## BaGaAlTe₄(100) (P4/nbm), 16.8 Å thin film
HSE06 results
theoretical minimum vertical band gap: 2.067 eV

## Rb₃Cd₂Cl₇(001) (I4/mmm), 13.1 Å thin film
PBEsol results
theoretical minimum vertical band gap: 3.092 eV

## LaScO₃(001) (P2₁/m), 6.4 Å thin film
HSE06 results
theoretical minimum vertical band gap: 4.621 eV
experimental value: bulk LaScO3 (Pnma): band gap 6.0 eV (onset of optical conductivity)

## BaCrO₄(001) (Cmcm), 15.9 Å thin film
rVV10 results
theoretical minimum vertical band gap: 2.489 eV
experimental value: bulk BaCrO4 (Pnma): band gap 2.63 eV